DFT (PBE) run on titanium orthosilicate (I4_1md), at 4.5 gigapascals finished: a = 6.196 Å, unit cell dimension c = 5.735 Å, mass density = 4.223 g cm⁻³, ⟨dNN⟩ = 1.795 Å, shortest O nearest-neighbour distance = 1.747 Å, first-shell O bond distance (max.) = 1.976 Å
DFT (PBE) run on KNbSe2 (P63/mmc) finished: a = 3.625 Å, unit cell dimension c = 16.35 Å, mass density = 5.174 g cm⁻³, ⟨dNN⟩ = 2.795 Å, shortest Se nearest-neighbour distance = 2.649 Å, first-shell Se bond distance (max.) = 2.649 Å; vs experiment: a = 3.48, c = 17.04 Å (diffraction)
AM05 run on bcc barium finished: density of states within about 0.4 eV of the Fermi energy = 1.427 states/eV per atom
WC run on VMo7N8 (P3m1) finished: density of states within about 0.4 eV of the Fermi energy = 0.441 states/eV per atom
DFT (PBEsol) run on rutile ruthenium dioxide, +1% [001] uniaxial strain, lateral dimensions fixed finished: density of states within about 0.2 eV of the Fermi energy = 0.557 states/eV per atom, strain energy = 1.801 meV/atom, applied uniaxial stress (σ > 0 for tension) = 5.661 GPa
SCAN run on h-boron nitride, +1.6% [11-20] uniaxial strain, lateral dimensions fixed finished: theoretical Eg = 3.92 eV; vs experiment: unstrained BN (hexagonal, P63/mmc): band gap = 5.95 eV (single crystal, direct, estimated from experiment)
PBE+D3(BJ) run on Bi3Ta3Te4Se2 (P3m1) finished: formation energy = -0.06 eV atom⁻¹
DFT (PBE) run on Ga6NP5 (C222), under biaxial strain of +2.4% in the (001) plane, other dimensions fixed finished: ⟨dNN⟩ = 2.273 Å, shortest P nearest-neighbour distance = 2.376 Å, first-shell P bond distance (max.) = 2.439 Å
DFT (PBE) run on W2S3Se (P3m1), uniaxially strained by +3% along [11-20] finished: theoretical Eg = 0.73 eV
MACE-MPA-0 (machine-learned potential) run on In2Ga3P2As3 (Cm) finished: Voigt–Reuss–Hill shear modulus = 29.56 GPa, Hill-averaged Young's modulus = 76.64 GPa
PET-OMat-S+D3(BJ) (machine-learned potential) run on GeSiO4 (P2_1), +0.75% (001) biaxial strain finished: strain energy = 0.277 meV/atom, mean in-plane stress σ∥ (positive = tensile) = 0.429 GPa
DFT (PBE) run on CuPt-ordered GaAlAs2 (R3m), at 1.5 gigapascals finished: mean atomic volume = 23.1 Å^3/atom
DFT (PBEsol) run on brannerite-type zinc metavanadate (C2/m), -2.4% (001) biaxial strain finished: strain energy = 7.371 meV/atom, mean in-plane stress σ∥ (positive = tensile) = -4.242 GPa
DFT (PBE) run on B1 scandium phosphide finished: bulk elastic modulus = 98 GPa
DFT (PBEsol) run on dimanganese phosphide (P-62m), in the ferromagnetic phase (remark: doubtful: the average over energy may be far from the value at the Fermi level itself, and can even change the other way) finished: density of states within about 0.2 eV of the Fermi energy = 0.900 states/eV per atom
PBE+U run on FeAu2F8 (P2_1/c) finished: formation energy = -1.75 eV atom⁻¹
MACE-MPA-0 (machine-learned potential) run on Na2LiNbO4 (P-6m2) finished: formation energy = -1.97 eV atom⁻¹
PW91 run on Li2TaAsO6 (R3), +2.4% (0001) biaxial strain finished: hole effective mass mh* harmonically averaged over directions = 3.211 m_e
DFT (PBE) run on TiSi2O6 (C222) (remark: doubtful) finished: effective mass of electrons = 3.27 m_e
DFT (PBEsol) run on calcium thiogallate (Cccm) finished: formation energy = -1.15 eV atom⁻¹
DFT (PBE) run on Y2Ga2AlN5 (I4mm) finished: hole effective mass mh* harmonically averaged over directions = 0.389 m_e
DFT-LDA run on CsCl-type MnHg finished: magnetic moment = 0.00 μB per atom
DFT (PBEsol) run on HfZrO4 (Pmmn) finished: mean atomic volume = 10.9 Å^3/atom
DFT (PBE) run on La2FeAlO6 (P4/mmm) finished: a = 3.818 Å, unit cell dimension c = 7.712 Å, mass density = 6.745 g cm⁻³, ⟨dNN⟩ = 2.063 Å, shortest Fe nearest-neighbour distance = 1.909 Å, first-shell Fe bond distance (max.) = 1.961 Å